How well do first-principles methods describe C5H5NO2 (P212121)?

Volume. Calculations give 9.42 Å³/atom with r2SCAN+rVV10. Experiment gives 10.00 Å³/atom (298 K, diffraction).